compound  space group  system  theory  remark  result  measured
antifluorite Mg2Ge  No. 225  +2% biaxial strain parallel to (111), zero out-of-plane strain  optB88-vdW  -  calculated electronic band gap 0.37 eV  unstrained Mg2Ge (CaF2 type, Fm-3m): band gap = 0.57 eV (indirect, optical)
ZrSi2  P6222  -  r2SCAN+SOC  -  density of electronic states g(E) within roughly 0.2 eV on either side of the Fermi level 0.403 states/eV per atom  -
ZrSnSe4  -  two-dimensional crystal, isotropic in-plane strain of -0.5%  LDA  -  density of electronic states g(E) within roughly 0.2 eV on either side of the Fermi level 0.221 states/eV per atom  -
Zr2CoSi2  No. 12  +0.75% strain applied along the [001] axis  SevenNet-0 (machine-learned potential)  -  atomic volume 16.1 Å³/atom  -
Cd5S2Se3  No. 139  -1.2% strain applied along the [001] axis  WC  -  atomic volume 21.3 Å³/atom  -
BaCaSbBr  R-3m  -  SevenNet-0 (machine-learned potential)  -  softest optical mode frequency at q = 0 (negative if unstable) 36.56 cm-1  -
CaZnSiGeN4  No. 82  (001)-plane biaxial strain: +1%  PBEsol  -  atomic volume 11.9 Å³/atom  -
In3AlP2Sb2  No. 6  -  SevenNet-l3i5 (machine-learned potential)  -  bulk elastic modulus 47 GPa  -
Co5Pt4  No. 139  -  EAM (force field)  -  G_VRH 62.91 GPa; Hill-averaged Young's modulus 172.4 GPa; elastic stiffness c11 323.2 GPa; elastic stiffness c12 134.9 GPa; elastic stiffness c13 197.0 GPa; elastic stiffness c33 286.3 GPa  -
Cu3In2Bi  No. 38  under an applied pressure of 2.5 GPa  r²SCAN  -  atomic volume 18.9 Å³/atom  -
ZrMn6GaSn5  No. 187  at the lattice parameters of ZrMn6GaPb5  HSE06  -  magnetization M 1.82 μ_B/atom  -
Co6NiTa2Si2  No. 156  -  SCAN  doubtful: it includes the strain energy of another functional's geometry  ΔEf -0.16 eV atom⁻¹  -
RuAgF6  P-31c  -  SevenNet-0 (machine-learned potential)  -  elastic stiffness c44 10.40 GPa; Poisson's ratio (Voigt–Reuss–Hill average) 0.242; longitudinal sound velocity vl (polycrystalline) 2.088 km/s; polycrystalline shear wave velocity 1.217 km/s; Debye temperature from elastic constants 160.6 K  -
Fe  No. 225  sheared by +3.6% between the [001] and [110] axes  LDA  -  density of electronic states g(E) within roughly 0.2 eV on either side of the Fermi level 1.530 states/eV per atom; mean magnitude of the group velocity on the Fermi surface 3.926 10⁵ m/s; largest local spin magnetic moment μ_spin 0.000 Bohr magnetons; strain energy 10.36 meV/atom; tangential stress 9.562 GPa  unstrained Fe (γ (fcc), Fm-3m): ordered moment = 0.7 μB (for Fe, approximate, metastable γ-Fe at low temperature)
Hg2PbS3  P-3m1  -  HSE06  -  density of electronic states g(E) within roughly 0.2 eV on either side of the Fermi level 0.064 states/eV per atom  -
Ca2LiGa3Al4  No. 115  -  r²SCAN  -  elastic stiffness c33 133.1 GPa; elastic stiffness c44 45.31 GPa; Poisson's ratio (Voigt–Reuss–Hill average) 0.206; longitudinal sound velocity vl (polycrystalline) 5.849 km/s; polycrystalline shear wave velocity 3.557 km/s; Debye temperature from elastic constants 431.7 K  -
SrRhCuGe2  No. 119  -  MACE-MPA-0 (machine-learned potential)  -  bulk elastic modulus 68 GPa  -
NbRuIrCu  No. 47  (001)-plane biaxial strain: -1.2%  PET-OMAD-S (machine-learned potential)  -  atomic volume 13.8 Å³/atom  -
KSnP  No. 186  -  r²SCAN  -  ΔEf -0.45 eV atom⁻¹  -
Ag3TiF7  No. 160  -  r²SCAN  -  ΔEf -2.32 eV atom⁻¹  -
MnBGe  No. 11  at the lattice parameters of MnBSi  HISS  doubtful  calculated electronic band gap 0.72 eV  -
CoAsS  Pmn21  started as P21  PET-OMat-S (machine-learned potential)  -  total energy with respect to the Pca21 structure 9.70 meV/atom  -
GdNi4Ga2Al  R-3m  -  PBEsol+SOC  -  magnetization M 0.88 μ_B/atom  -
B2 NiMn  -  -  r²SCAN  -  atomic volume 12.5 Å³/atom  volume = 13.23 Å³/atom (diffraction)